First-principles data

According to r2SCAN, the (110) surface of HfV2O6 (C2/m) (9.7 Å film) has a maximum atom-resolved spin moment of 0.811 μB. According to HSE06, a neutral Sn vacancy in ScNiSn (P-62m) (27-atom cell) has a DOS within ~0.4 eV of EF of 0.351 states/eV per atom. At the LAK level, SnHfS4 (Imma, No. 74) shows a hole eff. mass (directional harmonic avg.) of 0.813 m₀. At the LDA level, the (001) surface of In2NaI3 (Immm, No. 71) (14.3 Å thin film) shows an electron affinity χ of 3.35 eV. At the HSE06 level, Ti-site Zr (Zr_Ti) in CuNi2Ti (Pmmn, No. 59) (1 out of 8) shows a substitutional energy of 0.02 eV. According to r²SCAN+SOC, a neutral V-on-Ir antisite (next to 11 Ir and 1 V) in VIr8 (I4/mmm) (27-atom cell) has a DOS within ~0.4 eV of EF of 0.875 states/eV per atom. At the rev-vdW-DF2 level, Au-site Ru (Ru_Au) in A15 AuTa3 (1 out of 8) (remark: doubtful: it includes the strain energy of another functional's geometry) shows a substitutional energy of -1.03 eV. At the PBEsol level, the (010) surface of Mg4La2IrRh (Amm2) (4.1 Å film) shows an electron work function of 3.04 eV. According to r2SCAN, the (010) surface of PtHfSi (P21/m, No. 11) (7.8 Å thin film) has a surface energy σ of 2.39 J/m2. According to vdW-DF, a nanosheet of V2Pd3S8 (P-3m1, No. 164) (1 monolayer) (remark: doubtful: it includes the strain energy of another functional's geometry) has an E_form of -0.60 eV/atom. According to BEEF-vdW, the (11-20) surface of Ga2Zn2Pt2Mg (R-3m, No. 166) (10.8 Å thin film) has a DOS within ~0.2 eV of EF of 0.393 states/eV per atom. At the LDA level, a neutral Sn antisite on the Cr site (Sn_Cr) in SnCrO2 (P63/mmc, No. 194) (32-site supercell, all Δμ = 0 relative to the elemental phases) (remark: doubtful: it includes the strain energy of another functional's geometry) shows a defect formation energy of 1.56 eV. According to r2SCAN, americium trichloride (P63/m, No. 176) has a magnetization M of 1.50 μB/atom. At the BEEF-vdW level, Se-site S (S_Se) in Fe2SrOSe2 (Pmmn, No. 59) (1 out of 8) (remark: not the ground state) shows a substitutional energy of -0.39 eV. According to optB88-vdW, Ga-site Cd (Cd_Ga) in ordered CuIn0.5Ga0.5Se2 (I-42m, No. 121) (1 out of 4) (remark: doubtful: it includes the strain energy of another functional's geometry) has a substitutional energy of 0.46 eV. According to HSE06, the (001) surface of Sn2BaO3 (Imma, No. 74) (10.3 Å thin film) has a theoretical direct gap Eg,dir of 2.064 eV. According to r2SCAN, CuBaK2N6O12 (Fmmm, No. 69) has a lattice constant a of 10.62 Å, a cell parameter along the b axis of 10.67 Å and a cell length c of 11.19 Å. Experimentally, CuBaK2N6O12 (Fmmm) has a = 10.685, b = 10.728, c = 11.219 Å (diffraction, on the paper's own axes). At the MEAM (force field) level, Ni4Pt3 (Immm, No. 71) (remark: without LO-TO splitting) shows a highest phonon wavenumber at q = 0 (without LO–TO splitting) of 250 cm-1. At the HISS level, ScNaGe2O6 pyroxene shows a theoretical direct gap Eg,dir of 6.766 eV. At the HSE06 level, a neutral P-site vacancy (V_P) (site 3 of 3) in Al5GaP3As3 (Pmm2, No. 25) (24-site supercell, all Δμ = 0 relative to the elemental phases) (remark: doubtful: it includes the strain energy of another functional's geometry) shows a defect formation energy of 3.89 eV. At the r2SCAN level, the (010) surface of ordered Ga0.5Al0.5P0.25Sb0.75 (Cm, No. 8) (8.4 Å thin film) shows a surface energy σ of 0.61 J/m2. According to AM05, the (010) surface of AlY4Cl5 (C2/m, No. 12) (7.5 Å thin film) has an electron affinity χ of 2.61 eV. At the LDA level, the (110) surface of FeRuTiGe (F-43m, No. 216) (6.2 Å thin film) (remark: doubtful: it includes the strain energy of another functional's geometry) shows a surface energy σ of 2.70 J/m2. At the MACE-MPA-0 (machine-learned potential) level, BiSc5 (Cmmm, No. 65) shows a volume per atom of 24.3 Å3/atom.